Computed values

## Mg2GaPN4 (space group Pmn2_1, orthorhombic)
DFT (PBEsol) results
ε∞ (isotropic average): 4.726
orientationally averaged refractive index in the long-wavelength limit: 2.174

## B1 LaAs
DFT (PBEsol) results
Poisson's ratio (Voigt–Reuss–Hill average): 0.256
longitudinal acoustic velocity (polycrystalline average): 4.512 km s⁻¹
aggregate shear-wave velocity VS: 2.583 km s⁻¹
elastic-constant Debye temperature TD: 279.7 K

## TiPt2Se4Te2 (space group P-3m1, trigonal), +1% axial strain in the [11-20] direction
r²SCAN+D3(BJ) results
magnetization M: 0.03 μB per atom

## Zr2TaRu6Al3 (space group Cmmm, orthorhombic)
DFT (PBEsol) results
remark: without LO-TO splitting
highest phonon wavenumber at q = 0 (without LO–TO splitting): 359 1/cm

## SiSn (space group P6_3mc, hexagonal), biaxially strained by -1% in the (0001) plane
PET-OMAD-S (machine-learned potential) results
lowest zone-center optical phonon frequency (negative if imaginary): 25.86 1/cm

## TiZrBi (space group I4/mmm)
SOGGA results
DOS within ~0.4 eV of EF: 1.039 states/eV per atom

## Al3Se2S2 (space group C2/m, monoclinic)
DFT (PBEsol) results
compression modulus: 66 GPa

## ZnV2N4 (space group Fd-3m)
DFT (PBEsol) results
remark: without LO-TO splitting
highest phonon wavenumber at q = 0 (without LO–TO splitting): 790 1/cm

## K4InBr5 (space group I4/m, tetragonal)
DFT (r2SCAN) results
harmonic mean of the directional hole effective masses: 0.782 m_0

## CdHgSTe (space group R3m)
MACE-MPA-0 (machine-learned potential) results
E_form: -0.33 eV per atom

## Nb3Au2 (space group I4/mmm, tetragonal), biaxially strained by +1.2% in the (001) plane
DFT-LDA results
atomic volume: 17.3 Å3/atom
measured: unstrained Nb3Au2 (I4/mmm): volume 17.34 Å³/atom (diffraction)

## CdZn3S2Te2 (space group R3m, rhombohedral)
hybrid DFT (HSE06) results
theoretical electronic band gap: 0.71 eV